DFT results

MoAlSi [Fdd2, orthorhombic] / r2SCAN / atomic volume: 14 A^3/atom
TmZn2 [Imma] / r2SCAN (remark: 4f moments left out) / net magnetization: 0.0 μB/atom
K4ZnBi2 [R-3m, rhombohedral], temperature: 300 / Boltzmann equation in PET-MAD, on a structure that the potential relaxed and DFT didn't / MLIP-BTE fraction of phonon thermal conductivity arising from intermode tunneling at 300 K: 12 % / 4ph share of the total scattering rate of heat-carrying phonons at 300 K (phonon BTE with an ML potential): 17 % / thermal-conductivity-weighted median phonon mean free path at 300 K from the BTE with a machine-learning interatomic potential: 12.6 nm
K2BeTe2 [Ibam, orthorhombic] / r2SCAN+rVV10 / net magnetization: 0.0 μB/atom
C14 LuMg2 [P63/mmc] / PBEsol / ξ_clean: 3428 nm / λ_ep⟨(ħω)²⟩: 90 meV² / defect-free London length λ_L: 61 nm / logarithmically averaged phonon energy ħω_log: 10.5 meV
BNH2 [P3m1, trigonal] / r2SCAN+D4 / atomic volume: 6 A^3/atom [expt.: BNH2 (P43212): volume 10.14 Å³/atom (diffraction)]
Na4Mg5Se5Cl4 [Pmn21, orthorhombic] / r2SCAN / maximum longitudinal piezoelectric stress coefficient: 0.63 C m⁻² / largest d_33 over all crystal orientations: 28.2 pC/N / maximum piezoelectric voltage constant g_33: 344.0 mV m/N / largest shear component of the piezoelectric tensor d_ij: 34.1 pC/N / hydrostatic charge constant (d_h): 6.7 pC/N / max. k_t²: 14.0 %
CuScSe2 [C2/m, monoclinic] / r2SCAN / optical permittivity ε_opt: 10.26 / lowest optic-mode frequency ω_opt,min: 72 1/cm / ω_max(Γ) with LO–TO splitting: 293 1/cm / largest principal refractive index: 3.24 / largest principal component of the Born dynamical charge on scandium: 4.49 e